Computed values

At the PET-MAD-S 1.6+D3(BJ) (machine-learned potential) level, monoclinic ordered InSe$_{0.75}$S$_{0.25}$ (Pm) shows a formation energy of -0.67 eV/atom.
At the PW91 level, monoclinic HfSn$_{2}$GeO$_{8}$ (P2/m) (remark: doubtful: it includes the strain energy of another functional's geometry) shows a formation energy of -2.09 eV/atom.
At the PBE level, orthorhombic TiGeSi (Fdd2) shows a formation energy of -0.46 eV/atom.
According to PET-OMat-S (machine-learned potential), monoclinic Pt$_{4}$Ni$_{3}$ (Cm) has a formation energy of -0.05 eV/atom.
According to r2SCAN, a sheet of orthorhombic BN (boron nitride) (Fmm2) (1 layer thick) (remark: doubtful: it includes the strain energy of another functional's geometry) has a formation energy of -1.40 eV/atom.
At the MACE-MPA-0 (machine-learned potential) level, cubic CsO$_{4}$Cl shows a formation energy of -0.84 eV/atom. As measured, CsO4Cl (Pnma) has a formation enthalpy of -443.1 kJ/mol (298.15 K, evaluated thermochemical table).
At the PBEsol level, Ga2Ta3 (P4/mbm) shows a formation energy of -0.32 eV/atom.
At the PET-OMAD-S (machine-learned potential) level, monoclinic Zr$_{3}$MoC$_{4}$ (C2/m) shows a formation energy of -0.73 eV/atom.
According to PW91, monoclinic ordered Sn$_{0.25}$Si$_{0.75}$O$_{2}$ (C2) has a formation energy of -2.36 eV/atom.
At the r2SCAN level, monoclinic ordered TaMoS$_{2.5}$Te$_{1.5}$ (Cm) (remark: doubtful: it includes the strain energy of another functional's geometry) shows a formation energy of -0.75 eV/atom.
According to SCAN, hexagonal Hf$_{3}$Rh$_{3}$SiGe$_{2}$ (P$\bar{6}$) (remark: doubtful: it includes the strain energy of another functional's geometry) has a formation energy of -1.05 eV/atom.
According to LDA, InGaAlAs3 (P3m1) (remark: doubtful: it includes the strain energy of another functional's geometry) has a formation energy of -0.31 eV/atom.
According to WC, L10 NiZn (P4/mmm) has a formation energy of -0.28 eV/atom.
At the r2SCAN+rVV10 level, rhombohedral ordered Mg$_{0.5}$Cd$_{0.5}$SnO$_{3}$ (R3) (remark: doubtful: it includes the strain energy of another functional's geometry) shows a formation energy of -2.10 eV/atom.
At the PW91 level, rhombohedral ordered In$_{0.5}$Al$_{0.5}$GaO$_{3}$ (R3) shows a formation energy of -2.10 eV/atom.
According to RPBE, tetragonal Sr$_{2}$CdSi$_{2}$O$_{7}$ (P$\bar{4}$2$_{1}$m) (remark: doubtful: it includes the strain energy of another functional's geometry) has a formation energy of -2.47 eV/atom.